r2SCAN meta-GGA gives Ag3CuTl4Te8 (space group P-4) an E_form of -0.17 eV atom⁻¹.

HSE06 hybrid DFT gives Al1 Ir2 Sc2 (space group Immm) an E_form of -1.11 eV atom⁻¹.

r2SCAN+rVV10 predicts that Co1 Se2 Zn1 (space group P-4m2) (remark: not the ground state) has a lowest ω_opt(Γ) (< 0 if imaginary) of 75.22 1/cm.

DFT (PBEsol) gives CuBi2O6 (space group C2) an electronic density of states near the Fermi level (within about 0.2 eV) of 0.313 states/eV per atom, a spin polarisation in the vicinity of the Fermi level of 39.20 % and a largest single-site spin moment (m_max) of 0.447 Bohr magnetons.

PET-MAD-S 1.6+D3(BJ) (machine-learned potential) gives I6 K2 Te1 (space group R-3) a second-order elastic constant C44 of 5.17 GPa and a VRH Poisson's ratio of 0.345.

HSE06 hybrid DFT predicts that Hf1 Mn2 Ni9 (space group P4/mmm) (uniaxial strain ∥ [100]: +1.5%, transverse dimensions constant) has an electronic density of states near the Fermi level (within about 0.4 eV) of 0.238 states/eV per atom, a spin polarisation in the vicinity of the Fermi level of -20.57 % and a largest single-site spin moment (m_max) of 3.991 Bohr magnetons.

EAM (force field) gives HfGa2-type TiAl2 (-1.6% isotropic strain within the (100) plane) a ΔE vs. the undeformed cell of 5.105 meV per atom and a mean in-plane stress σ∥ (positive = tensile) of -3.198 GPa.

PET-OMat-S (machine-learned potential) predicts that Ag2 Bi2 Cs1 Rb3 (space group Pm) (remark: without LO-TO splitting) has a top zone-centre optical mode of 153 1/cm.

In experiments on unstrained SiC (R3m), the volume is 10.35 Å³/atom (diffraction). PET-OMAD-S+D3(BJ) (machine-learned potential) predicts that 87R-SiC (+1.6% isotropic strain within the (0001) plane) has a volume per atom of 10.5 Å3/atom.

DFT (PBEsol) gives Co2 Ir1 Mn3 Si6 (space group C2/m) an elastic Debye temperature θD of 529.7 K.

SCAN+rVV10 gives Al3 Co4 Ga1 Hg4 Rh4 (space group P-43m) (under 6 GPa) a calculated band gap Eg of 0.00 eV.

MS1 gives BaSrSnS4 (space group P21/m) a directional harmonic mean hole mass ⟨1/mh*⟩⁻¹ of 0.754 m_0.

In the lab, unstrained O7 Ta1 Y3 (C2221) shows a volume of 13.17 Å³/atom (diffraction). DFT (PBEsol) gives O7 Ta1 Y3 (space group Cmcm) (-3% isotropic strain within the (010) plane) a volume per atom of 12.5 Å3/atom.

r2SCAN+D3(BJ) predicts that Pt3 S1 Se9 Sn2 (space group Cm) has an E_form of -0.47 eV atom⁻¹.

As measured, In2 O3 (bixbyite, Ia-3) has an optical gap of 3.71 eV. AK13 gives In2 O3 (space group Pnma) a calculated direct gap Eg,dir of 1.226 eV.

DFT (PBEsol) gives Ag2 In2 Mg1 Sr1 (space group P-3m1) (-0.5% isotropic strain within the (0001) plane) (remark: doubtful) a ΔE vs. the undeformed cell of 0.589 meV per atom.

r2SCAN meta-GGA predicts that 2H-YCuO2 (space group P63/mmc) (-1.2% biaxial strain in the (10-10) plane) has a volume per atom of 15.1 Å3/atom.

MS2 gives Co3 Fe5 Ni1 Pt1 (space group P4mm) (-1.5% axial strain in the [110] direction) (remark: doubtful: it relaxed to a cell whose proportions differ from the given one's by over 8%) an electronic density of states near the Fermi level (within about 0.2 eV) of 0.634 states/eV per atom, a spin polarisation in the vicinity of the Fermi level of -55.06 %, a largest single-site spin moment (m_max) of 2.981 Bohr magnetons, a ΔE vs. the undeformed cell of 0.362 meV per atom and a uniaxial normal stress (compression negative) of -2.300 GPa.

HSE06 hybrid DFT gives La1 O6 Sr2 Ta1 (space group C2/m) a calculated band gap Eg of 5.14 eV.

DFT-LDA gives Br6 Cd1 Cr1 K1 (space group P312) (-1% isotropic strain within the (0001) plane) a net spin moment of 0.33 Bohr magnetons per atom.

HSE06 hybrid DFT predicts that Mg2CdZnTe4 (space group I-42m) (+2% biaxial strain in the (001) plane) has a calculated band gap Eg of 2.31 eV.

TASK gives Cd3 Se1 Te3 Zn1 (space group Amm2) a calculated band gap Eg of 1.86 eV.

HSE06 hybrid DFT predicts that C4 O4 Sr1 (space group I41/amd) has a calculated direct gap Eg,dir of 5.646 eV.

r2SCAN meta-GGA gives Fe3 Mn5 (space group Cmmm) (remark: doubtful) an E_form of 0.18 eV atom⁻¹.